At the r²SCAN level, Rb3RhClF5 (space group Cm) shows an enthalpy of formation of -2.43 eV atom⁻¹.
According to LDA, As3 Ga4 In1 Sb2 (space group R3m) (remark: doubtful: it includes the strain energy of another functional's geometry) has an enthalpy of formation of -0.20 eV atom⁻¹.
At the PBEsol level, Cr2 Hf3 In3 (space group Immm) (remark: not the ground state) shows an enthalpy of formation of 0.05 eV atom⁻¹.
At the EAM (force field) level, Fe7 Pd1 (space group Pmmm) (remark: without LO-TO splitting) shows a highest-frequency Γ mode without LO–TO splitting of 312 cm^-1.
According to v2-sregTM, B1 N1 (space group F-43m) has an optical transition energy (median) of 12.65 eV.
In experiments on Sc2O3 (Ia-3), the volume is 11.92 Å³/atom (diffraction). According to HSE06, Gd2S3-type Sc₂O₃ (space group Pnma) has a mean atomic volume of 10.3 A^3/atom.
According to MACE-MPA-0 (machine-learned potential), W2Ni2AgAu (space group Imma) has a mean atomic volume of 15.0 A^3/atom.
At the WC level, C1 Mg1 Sn3 (space group Pm-3m) shows an enthalpy of formation of 0.71 eV atom⁻¹.
According to EAM (force field), Ni4 Pd3 Pt1 (space group I4/mmm) has a c44 of 84.71 GPa, a polycrystalline Poisson's ratio ν (Hill average) of 0.358, a speed of sound (longitudinal, polycrystalline) of 4.473 km s⁻¹, a S-wave velocity of the polycrystalline material of 2.101 km s⁻¹ and an elastic-constant Debye temperature TD of 299.9 K.
At the MACE-MPA-0 (machine-learned potential) level, Hg3 Mg3 Se5 Te1 (space group C2/m) shows a lowest optical phonon frequency at Γ (imaginary shown as negative) of 28.30 cm^-1.
At the PBEsol level, Cs1 K1 Mg1 Pb1 (space group Amm2) shows a mean density of states in a window of roughly ±0.2 eV centred on EF of 0.361 states/eV per atom, a Hill shear modulus of 5.28 GPa, a Hill-averaged Young's modulus of 13.75 GPa, a total energy with respect to the P21/m structure of 10.38 meV atom⁻¹, a polycrystalline Poisson's ratio ν (Hill average) of 0.302 and a speed of sound (longitudinal, polycrystalline) of 2.193 km s⁻¹.
According to PET-OMat-S (machine-learned potential), Ga3 In2 P4 Sb1 (space group Cm) (uniaxial [010] strain of +2.4%, laterally clamped) has an E(ε) − E(0) of 4.678 meV atom⁻¹ and a uniaxial tensile stress (negative in compression) of 2.523 GPa.